KV2O13I3 (No. 46) by DFT-PBE -> heat of formation -1.17 eV atom⁻¹
ThS (Fm-3m) by LAK -> heat of formation -1.94 eV atom⁻¹; vs measured: formation enthalpy -418.7 kJ/mol, or -2.17 eV/atom (face-centred cubic)
thenardite-type cadmium orthosilicate by MS2 -> heat of formation -1.86 eV atom⁻¹
C14 Al2Hf by PET-OMat (a learned potential that was trained on PBE), at its own relaxed structure and not DFT's -> heat of formation -0.44 eV atom⁻¹
α-sodium tetraborate by r2SCAN0 -> heat of formation -2.57 eV atom⁻¹; vs measured: formation enthalpy -777.7 kcal/mol (298 K, crystalline)
calcium dialuminate (No. 15) by vdW-DF-cx -> heat of formation -3.14 eV atom⁻¹; vs measured: formation enthalpy -3999 kJ/mol (grossite, 298 K)
orthorhombic calcium stannate by r2SCANh -> heat of formation -2.50 eV atom⁻¹
α-cobalt(II) iodide (No. 164) by r2SCAN+U+rVV10 -> heat of formation -0.28 eV atom⁻¹; vs measured: formation enthalpy -88.7 kJ/mol (298 K)
crednerite (MnCuO2) by rev-vdW-DF2 -> heat of formation -1.33 eV atom⁻¹
chromium hexacarbonyl (No. 62) by vdW-DF3-opt2 -> heat of formation -0.79 eV atom⁻¹
1T-vanadium diselenide (No. 164) by PBE+D3 -> heat of formation -0.69 eV atom⁻¹
Li2ZnSnSe4 (Pc) by AM05 -> heat of formation -0.79 eV atom⁻¹
rubidium cobalt fluoride (No. 221) by r2SCAN+D4 -> heat of formation -2.61 eV atom⁻¹
cubic cesium lead chloride (No. 221) by r2SCAN, corrected for spin-orbit coupling -> heat of formation -1.71 eV atom⁻¹
zinc chromite (No. 227) by DFT-r2SCAN -> heat of formation -2.28 eV atom⁻¹; vs measured: formation enthalpy -1539 kJ/mol (third-law analysis of published high-temperature equilibria)
BaCu2GeS4 (P3121) by revPBE+D3 -> heat of formation -0.82 eV atom⁻¹